DFT results

We ran PBE on monoclinic TiMg2B6 [C2/m, #12] and found that its mass density is 3.232 g/cm^3, its average nearest-neighbour interatomic distance is 1.978 Å, its lattice parameter a is 8.623 Å, its cell length b is 3.062 Å, its cell parameter along the c axis is 6.298 Å and its conventional-cell β is 94.61 deg.
We ran PBEsol on cubic NiIrRuCu [F-43m, #216] and found that its mass density is 13.66 g/cm^3, its average nearest-neighbour interatomic distance is 2.541 Å, its lattice parameter a is 5.868 Å and its average Ir-site bond length (8 nearest neighbors) is 2.541 Å.
When tetragonal Li4BN2Cl [P4/mmm, #123] is calculated with PBEsol, the mass density is 1.238 g/cm^3, the average nearest-neighbour interatomic distance is 1.873 Å, the lattice parameter a is 4.186 Å, the cell parameter along the c axis is 7.812 Å and the average Li-site bond length (2 nearest neighbors) is 2.094 Å.
We ran PBE on TiVO4 [P21/m] (-3% biaxial strain in the (100) plane) (remark: doubtful: the cells may differ in a second way, such as a distortion that only some of them made, so their differences needn't come from the stated change) and found that its mass density is 2.918 g/cm^3, its average nearest-neighbour interatomic distance is 1.786 Å, its minimum first-shell distance around V is 1.698 Å, its longest V bond length in the first coordination shell is 1.934 Å and its perpendicular strain ε⊥ along the (100) normal is -0.033 %.
When hexagonal niobium disulfide (NbS2) [P63/mmc, #194] is calculated with PBE+D3(BJ), the mass density is 4.795 g/cm^3, the average nearest-neighbour interatomic distance is 2.465 Å, the lattice parameter a is 3.300 Å, the cell parameter along the c axis is 11.53 Å and the average Nb-site bond length (6 nearest neighbors) is 2.465 Å. When NbS2 (P63/mmc) is measured, the density is 4.41 g/cm³ (hexagonal) and a = 3.31, c = 11.89 Å (2H, diffraction).
When β-gallium(II) sulfide [P63/mmc, #194] is calculated with PBE+D3(BJ), the mass density is 3.920 g/cm^3, the average nearest-neighbour interatomic distance is 2.341 Å, the lattice parameter a is 3.591 Å, the cell parameter along the c axis is 15.45 Å and the average S-site bond length (3 nearest neighbors) is 2.341 Å. When it is measured, the density is 3.8 g/cm³ (hexagonal, 298 K) and a = 3.586 Å (GaS type).
When Cu5Zn2O7 [C2/m] is calculated with PBEsol, the mass density is 7.156 g/cm^3, the average nearest-neighbour interatomic distance is 2.074 Å, the lattice parameter a is 9.407 Å, the cell length b is 4.196 Å, the cell parameter along the c axis is 6.667 Å and the conventional-cell β is 98.63 deg.
We ran r2SCAN on cubic iron (Fe) [Fm-3m, #225] (remark: doubtful) and found that its mass density is 9.332 g/cm^3, its average nearest-neighbour interatomic distance is 2.413 Å, its lattice parameter a is 3.413 Å and its average Fe-site bond length (12 nearest neighbors) is 2.413 Å. In the lab, Fe (Fm-3m) shows a = 3.59 Å (fcc, metastable fcc phase). In the lab, Fe (Im-3m) shows a density of 7870 kg/m³, or 7.87 g/cm³ (at STP).
When ZrO2 [Pbcn] is calculated with r2SCAN, the mass density is 5.482 g/cm^3, the average nearest-neighbour interatomic distance is 2.045 Å, the lattice parameter a is 4.994 Å, the cell length b is 5.717 Å, the cell parameter along the c axis is 5.229 Å and the average Zr-site bond length (6 nearest neighbors) is 2.114 Å. Experimentally, ZrO2 (monoclinic, P21/c) has a density of 5.7 g/cm³ (given as specific gravity).
We ran PBEsol on monoclinic Ni2RuCoGe4 [Pm, #6] and found that its mass density is 8.787 g/cm^3, its average nearest-neighbour interatomic distance is 2.358 Å, its lattice parameter a is 5.557 Å, its cell length b is 3.180 Å, its cell parameter along the c axis is 6.074 Å and its conventional-cell β is 90.31 deg.
When cubic aluminum nitride (AlN) [Fm-3m, #225] (-1% biaxial strain in the (001) plane) is calculated with PBE, the mass density is 4.089 g/cm^3, the average nearest-neighbour interatomic distance is 2.014 Å, the minimum first-shell distance around N is 2.014 Å, the longest N bond length in the first coordination shell is 2.051 Å and the perpendicular strain ε⊥ along the (001) normal is 0.818 %. In the lab, unstrained AlN (wurtzite, P63mc) shows a density of 3.23 g/cm³ (300 K).
We ran PBEsol on monoclinic Ag5In3O4 [Pm, #6] and found that its mass density is 7.574 g/cm^3, its average nearest-neighbour interatomic distance is 2.114 Å, its lattice parameter a is 4.861 Å, its cell length b is 6.471 Å, its cell parameter along the c axis is 6.608 Å and its conventional-cell β is 91.47 deg.
We ran PBEsol on Al5InP6 [P31m] and found that its mass density is 2.846 g/cm^3, its average nearest-neighbour interatomic distance is 2.378 Å, its lattice parameter a is 6.763 Å, its cell parameter along the c axis is 6.415 Å and its average P-site bond length (4 nearest neighbors) is 2.398 Å.
When monoclinic ordered CoCd0.5Zn0.5O2 [Cm, #8] is calculated with PBE (remark: not the ground state), the mass density is 5.684 g/cm^3, the average nearest-neighbour interatomic distance is 2.002 Å, the lattice parameter a is 12.33 Å, the cell length b is 3.321 Å, the cell parameter along the c axis is 5.784 Å and the conventional-cell β is 117.5 deg.
We ran PBE on trigonal Nb2HfN3 [P-3m1, #164] and found that its mass density is 10.16 g/cm^3, its average nearest-neighbour interatomic distance is 2.224 Å, its lattice parameter a is 3.152 Å, its cell parameter along the c axis is 7.716 Å and its average Hf-site bond length (6 nearest neighbors) is 2.238 Å.
We ran rVV10 on GeS [Cmcm] and found that its mass density is 4.046 g/cm^3, its average nearest-neighbour interatomic distance is 2.405 Å, its lattice parameter a is 3.934 Å, its cell length b is 11.07 Å, its cell parameter along the c axis is 3.948 Å and its shortest distance between germanium and a neighbouring atom is 2.405 Å. Experimentally, GeS (amorphous) has a density of 3.31 g/cm³.